Simulation summary

According to DFT-r2SCAN, Lu3ScBi4 (Pm-3m, cubic) has a volume of 29.2 Å³ per atom.
According to DFT-HSE06, SmBiV2O8 (I-4m2, tetragonal) (remark: 4f levels left out) has a calculated least direct gap of 4.57 eV.
At the HSE06 with spin-orbit coupling level, K2Se3 (Cmc2_1, orthorhombic) shows an excess of the least direct gap over the band gap by HSE06 with spin-orbit coupling of 0.10 eV and a narrowing of HSE06's band gap by spin-orbit coupling of 0.01 eV.
At the DFT-r2SCAN level, KMoSbO6 (Ima2, orthorhombic) shows a volume of 15.5 Å³ per atom.
At the PBEsol, fully quasi-harmonic level, β-ZrSi shows a mean linear thermal expansion at 300 K in the full quasi-harmonic approximation by PBEsol of 7.5 10⁻⁶/K. In experiments on ZrSi (phase not stated), the linear thermal expansion coefficient is 8.3 10⁻⁶/K.
According to r2SCAN+rVV10, Mg3Ga2Si3N8 (P-4, tetragonal) has a net magnetic moment of 0.00 μB per atom.
At the r2SCAN+rVV10 level, CaSiH (Cmcm, orthorhombic) shows a width of the clear window above the lowest plasmon of 0.68 eV, a width of the hyperbolic range of photon energy of 0.36 eV, a chroma C* of 17, a lightness L* of 52, a redness a* of -3 and a yellowness b* of -17.
At the DFT-r2SCAN level, SmTm (Fd-3m, cubic) (remark: 4f moments left out) shows a net magnetic moment of 0.00 μB per atom.
According to DFT-r2SCAN, HfO (P-62m, hexagonal) has a density of 12.98 g/cm³, an energy above competing phases of 80 meV/atom, a cohesive energy of 7.39 eV/atom and a states at Fermi level of 0.01 per eV per atom.
According to r2SCAN+rVV10, La2O2Te (P-3m1) has a volume of 22.4 Å³ per atom. Experimentally, La2O2Te (I4/mmm) has a volume of 22.13 Å³/atom (diffraction).
At the DFT-r2SCAN level, 2H-YCuO2 (P6_3/mmc, hexagonal) shows an electronic permittivity by r2SCAN of 4.64.
At the DFT-r2SCAN level, Cs2SrO2 (Ibam, orthorhombic) shows a density of 4.75 g/cm³, an energy above competing phases of 95 meV/atom and a cohesive energy of 3.53 eV/atom.
At the r2SCAN+rVV10 level, LiCaSb (P4/nmm, tetragonal) shows a net magnetic moment of 0.00 μB per atom.
At the r2SCAN+rVV10 level, Ca2SbCl (R-3m, rhombohedral) shows a formation energy of -1.74 eV per atom.
According to r2SCAN+rVV10, GaAlF6 (Imma, orthorhombic) has a net magnetic moment of 0.00 μB per atom.
At the DFT-HSE06 level, K2Sn2Si2O7 (P-3m1) shows a calculated band gap of 3.18 eV.
At the r2SCAN+rVV10 with independent particles and HSE06's gap, where absorption reaches 1 per μm level, RbNbS3 (Cmc21) (gap: HSE06, wavelength: 780, thickness: 500) shows a photon energy at which absorption reaches 1 per μm of 1.79 eV.
At the r2SCAN+rVV10 level, BiSbCl4 (P21) shows a density of 4.48 g/cm³, an energy above competing phases of 121 meV/atom and a cohesive energy of 2.70 eV/atom.
According to PBEsol, Reuss's bound at 300 K, Sr2PdPtP2 (Imm2, orthorhombic) has a Reuss bulk modulus at 300 K by PBEsol of 86 GPa.
At the DFT-r2SCAN level, perovskite TlMnF3 shows a mean electron effective mass of 0.49 electron masses.
According to r2SCAN+rVV10, Bi2GeSe4 (R-3m, rhombohedral) (remark: without LO-TO splitting) has a highest zone-center phonon frequency of 187 cm⁻¹.
At the r2SCAN, averaged at 300 K level, NaYTe2 (R-3m, rhombohedral) shows a mean hole mass of 0.547 mₑ.
At the DFT-r2SCAN level, In3SbTe2 (P-3m1, trigonal) shows a share of sunlight that a flat surface absorbs of 41 %, a plasmonic quality −ε1/ε2 at 800 nm of 0.00, a reflectance at 800 nm of 38 %, a transmittance of daylight through a film 10 nm thick of 16 %, a contrast of the reflectance between polarisations at 800 nm of 12 points and a ratio of the second-greatest to the greatest of the three principal plasma energies of 0.97.
At the DFT-r2SCAN level, ZnBN (P-3m1) shows a formation energy of -0.90 eV per atom.